{"compound": "Ta4W2Mo3", "space_group": "P-3m1", "method": "r2SCAN", "density of states within about 0.2 eV of the Fermi level [states/eV per atom]": 0.604}
{"compound": "Pd2In3Bi", "space_group": "Fmm2", "method": "HSE06", "calculated band gap [eV]": 0.00}
{"compound": "FePdNi", "space_group": "Imm2", "method": "EAM (force field)", "bulk modulus [GPa]": 156}
{"compound": "TiNi7", "space_group": "P-6m2", "system": "in the VNi7 lattice", "method": "PBEsol+SOC", "remark": "doubtful", "density of states within about 0.2 eV of the Fermi level [states/eV per atom]": 1.510}
{"compound": "Pb2ZrTiO6", "space_group": "Pmm2", "system": "(001) plane strained biaxially by -0.75%", "method": "r2SCAN+rVV10", "remark": "doubtful", "hole mass (harmonic mean over directions) [m_e]": 0.527}
{"compound": "TaRh", "space_group": "Pm-3m", "system": "in the ScRh lattice", "method": "LDA", "density of states within about 0.2 eV of the Fermi level [states/eV per atom]": 1.405, "mean Fermi velocity [10⁵ m/s]": 4.427}
{"compound": "Rb2HCl", "space_group": "P4/mmm", "method": "r2SCAN", "volume [Å³ per atom]": 33.3}
{"compound": "K2TeO4", "space_group": "I4/mmm", "measured": "K2TeO4 (Pnma): volume 18.52 Å³/atom (diffraction)", "method": "PBEsol", "volume [Å³ per atom]": 15.0}
{"compound": "wurtzite BeO", "space_group": "P63mc", "system": "+5.4% shear strain between [11-20] and [1-100]", "measured": "unstrained BeO (P63mc): band gap 10.6 eV", "method": "HSE06", "calculated smallest direct gap [eV]": 9.482, "energy relative to the unstrained cell [meV/atom]": 10.44, "shear stress [GPa]": 9.053}
{"compound": "Mg2Cd3SeTe4", "space_group": "Cm", "method": "r2SCAN", "hole mass (harmonic mean over directions) [m_e]": 0.341}
{"compound": "Y5Ti3N8", "space_group": "R-3m", "system": "C2/m-ordered, unlike-pair fraction 50%", "method": "r2SCAN", "density of states within about 0.4 eV of the Fermi level [states/eV per atom]": 0.278, "energy relative to the R-3m order [meV/atom]": 0.000}
{"compound": "Cs2HgSe2", "space_group": "C2/m", "system": "in the Cs2HgPo2 lattice", "method": "PBEsol", "mean distance to the nearest neighbour [Å]": 2.852, "mean distance from the Se site to its first shell of neighbours [Å]": 2.429}
{"compound": "HgCoS2", "space_group": "P63/mmc", "method": "MS2", "density of states within about 0.2 eV of the Fermi level [states/eV per atom]": 0.562}
{"compound": "TaMn2In", "space_group": "P4/mmm", "system": "ferromagnetic (110) planes stacked antiferromagnetically", "method": "r2SCAN", "calculated band gap [eV]": 0.00}
{"compound": "γ-MoC", "system": "[0001]–[11-20] shear strain: +1.8%", "method": "r2SCAN", "density of states within about 0.2 eV of the Fermi level [states/eV per atom]": 0.197, "mean Fermi velocity [10⁵ m/s]": 5.813, "energy relative to the unstrained cell [meV/atom]": 2.771, "shear stress [GPa]": 4.766}
{"compound": "Cu5AgP", "space_group": "P4/mmm", "method": "r2SCAN", "reflectance at 589 nm [%]": 57.77, "refractive index at 589 nm": 2.249, "extinction coefficient at 589 nm": 3.278, "refractive index at 193 nm": 1.282, "extinction coefficient at 193 nm": 1.639}
{"compound": "2H-MoTe2", "space_group": "P63/mmc", "system": "(11-20) plane strained biaxially by -0.75%", "method": "HSE06", "remark": "doubtful", "electron effective mass [electron masses]": 0.47}
{"compound": "Mg2HgCdSe4", "space_group": "P31m", "method": "HSE06", "calculated band gap [eV]": 1.65}
{"compound": "TaNbW2Co8", "space_group": "P3m1", "system": "-4.5% uniaxial strain along [1-100]", "method": "r2SCAN", "mean transverse strain [%]": 1.427}
{"compound": "NiSi", "space_group": "Pmmn", "system": "[001]–[010] shear strain: +1.12%", "method": "PBEsol", "density of states within about 0.2 eV of the Fermi level [states/eV per atom]": 0.278, "mean Fermi velocity [10⁵ m/s]": 5.904, "energy relative to the unstrained cell [meV/atom]": 0.570, "shear stress [GPa]": 1.455}
{"compound": "Ni3CuO", "space_group": "Pm-3m", "method": "PET-OMat-S (machine-learned potential)", "volume [Å³ per atom]": 11.6}
{"compound": "ScPd2Ga4", "space_group": "R-3m", "method": "PBEsol", "bulk modulus [GPa]": 115}
{"compound": "Co15AgSn4", "space_group": "P4/mmm", "method": "HSE06", "density of states within about 0.4 eV of the Fermi level [states/eV per atom]": 0.244, "spin polarisation near the Fermi level [%]": -1.95, "largest spin moment on one atom [μB]": 2.052}
{"compound": "CoPt5", "space_group": "P4/mmm", "method": "r2SCAN+SOC", "magnetic moment [μB per atom]": 0.53}